{"compound": "RuNiCl6", "space_group": "C2", "method": "r2SCAN", "density of states within about 0.2 eV of the Fermi level [states/eV per atom]": 0.282, "largest spin moment on one atom [μB]": 1.482}
{"compound": "Zn2MgSe3", "space_group": "Imm2", "system": "ε_[001] = +3%, uniaxial", "method": "WC", "electron effective mass [m_e]": 0.12}
{"compound": "PdPt2Co3", "space_group": "P4/mmm", "method": "SevenNet-l3i5 (machine-learned potential)", "volume [Å³/atom]": 13.5}
{"compound": "rock salt BN", "method": "MACE-MPA-0 (machine-learned potential)", "volume [Å³/atom]": 5.3, "experimental value": "BN (F-43m): volume = 5.91 Å³/atom (diffraction)"}
{"compound": "ordered MnSe0.5Te0.5", "space_group": "P-6m2", "method": "PBEsol", "mean Fermi velocity [10⁵ m/s]": 3.297, "largest spin moment on one atom [μB]": 3.668}
{"compound": "Ag3Ni2Sr", "space_group": "P6/mmm", "system": "+1% equibiaxial strain in (0001), other strain components zero", "method": "PBEsol", "mean distance to the nearest neighbour [Å]": 2.718, "shortest distance from Sr to its first shell of neighbours [Å]": 3.179, "longest distance from Sr to its first shell of neighbours [Å]": 3.457}
{"compound": "Si3C2Ge", "space_group": "P3m1", "method": "PBEsol", "lattice constant a [Å]": 3.063, "lattice constant c [Å]": 19.19, "density [g/cm³]": 3.852, "mean distance to the nearest neighbour [Å]": 2.052}
{"compound": "Ga3Ti2", "space_group": "P4/m", "method": "PBEsol", "density of states within about 0.2 eV of the Fermi level [states/eV per atom]": 0.536}
{"compound": "AlBN2", "space_group": "P-6m2", "method": "PBE+D3(BJ)", "volume [Å³/atom]": 12.2}
{"compound": "C15 V2Ta", "method": "r²SCAN+SOC", "volume [Å³/atom]": 14.9, "experimental value": "volume = 15.29 Å³/atom (diffraction)"}
{"compound": "TeMoO6", "space_group": "P2_1/m", "system": "at the lattice parameters of WMoO6", "method": "HSEsol", "theoretical band gap [eV]": 0.00}
{"compound": "WSTe", "space_group": "P-6m2", "system": "+1.2% uniaxial strain along [11-20]", "method": "PBE+D3(BJ)", "lattice constant c [Å]": 12.92, "density [g/cm³]": 9.232, "mean distance to the nearest neighbour [Å]": 2.566, "shortest distance from S to its first shell of neighbours [Å]": 2.439, "longest distance from S to its first shell of neighbours [Å]": 2.450, "mean transverse strain [%]": -0.208}